Calculated properties

cubic CsO4Cl(001), slab thickness = 8.1 Å | MACE-MPA-0 (machine-learned potential) | surface energy γ: 0.08 J m⁻²
CsPbBr3 (I4/mcm) | PET-OMat-S (machine-learned potential) | E_form: -1.45 eV/atom
CuNi3Sn2 (Immm), (001) surface, 19.1 Å film | GGA-PBE | surface energy γ: 0.79 J m⁻²
BiSbTe3 (C2/m, monoclinic) | B3LYP | calculated largest eigenvalue gap in the neighborhood of the Fermi level: 0.821 eV | calculated HOMO-LUMO energy gap ΔEHL: 0.821 eV
PbCdSeTe (R3m, rhombohedral) | DFT-LDA | lowest Γ-point phonon frequency excluding acoustic modes (imaginary reported as negative): 64.77 cm-1
Tl3SbS3 (R3m, rhombohedral), neutral Tl-site vacancy, supercell of 28 atoms | rev-vdW-DF2 | calculated largest eigenvalue gap in the neighborhood of the Fermi level: 1.485 eV | calculated HOMO-LUMO energy gap ΔEHL: 0.000 eV; vs lab value: undoped Tl3SbS3 (R3m): band gap 1.48 eV (direct)
HfTaS2Te2 (P2/m, monoclinic), 2D sheet, 2-layer-thick film | optB86b-vdW | D(E) averaged from about 0.2 eV below to about 0.2 eV above EF: 0.510 states/eV per atom
GeSiCSn(11-20) (P3m1, trigonal), slab thickness = 5.6 Å | GGA-PBE | D(E) averaged from about 0.2 eV below to about 0.2 eV above EF: 0.351 states/eV per atom
CaCl2, (111) slab, thickness t ≈ 8 Å | r2SCAN meta-GGA | calculated band gap: 5.91 eV
Li4Mg8Ga3Ag (Pm-3m, cubic) | PET-MAD-S 1.6 (machine-learned potential) | E_form: -0.21 eV/atom
MgZnO2 (P3m1) | HSE06 hybrid DFT | calculated lowest direct bandgap: 3.398 eV; vs lab value: MgZnO2 (alloy, P63mc): band gap 4.5 eV (film)
Sn2Si2S4Te3Se, sheet | HSE06 hybrid DFT | calculated band gap: 0.00 eV
In3AlGaAs5(010) (Cm, monoclinic), slab thickness = 6.3 Å | PBE0@PBE | calculated lowest direct bandgap: 1.713 eV
LiMg2Ga(110) (Fm-3m, cubic), slab thickness = 9.2 Å | DFT-LDA (remark: doubtful) | D(E) averaged from about 0.2 eV below to about 0.2 eV above EF: 0.306 states/eV per atom
Zr2SnGeO8 (Immm) | DFT-LDA | low-frequency dielectric constant: 20.1
Bi2Se3 (Pnma, orthorhombic) | MS2 (remark: doubtful: it includes the strain energy of another functional's geometry) | E_form: -0.35 eV/atom; vs lab value: Bi2Se3 (R-3m): formation enthalpy -139.95 kJ/mol, or -0.2901 eV/atom
HgAs2O6(11-20) (P-31m, trigonal), slab thickness = 5.0 Å | HSE06@PBE | calculated band gap: 4.27 eV
Mo3ReS8 (Pmm2, orthorhombic), neutral Mo-site vacancy (site 2 of 3), supercell of 24 atoms | PBE+D3(BJ) | D(E) averaged from about 0.4 eV below to about 0.4 eV above EF: 0.371 states/eV per atom
Sn2PtS6 (P-3m1), neutral S-on-Sn antisite, 36-atom cell, from the pure elements | rev-vdW-DF2 (remark: doubtful: it includes the strain energy of another functional's geometry) | defect formation energy: 2.11 eV
TaVP2O10 (Cm) | MS2 | calculated band gap: 1.87 eV
beta-Ga2O3 (C2/m), (100) surface, 11.9 Å film | revPBE | ionization energy: 6.88 eV
hcp Cd(0001), slab thickness = 15.9 Å | GGA-PBE (remark: doubtful: the k-mesh, or the interpolation on it, may be too coarse) | D(E) averaged from about 0.2 eV below to about 0.2 eV above EF: 0.324 states/eV per atom
tetragonal YOF(100) (P4/nmm, tetragonal), slab thickness = 5.7 Å | r2SCAN meta-GGA | average nearest-neighbor distance: 2.238 Å | slab thickness between the outermost nuclei: 3.885 Å | closest atom–atom distance: 2.147 Å
YPt2Si2 (P4/nmm), (100) surface, 6.3 Å film | rev-vdW-DF2 | D(E) averaged from about 0.2 eV below to about 0.2 eV above EF: 0.710 states/eV per atom